First-principles data

Experiment gives CsAu (Pm-3m) a volume of 38.71 Å³/atom (diffraction). At the DFT (LDA) level, CsCl-type CsAu (Pm-3m) (compare: structure) shows a V0 (LDA) of 32.93 Å3/atom and an E_f (LDA) of -0.188 eV atom⁻¹.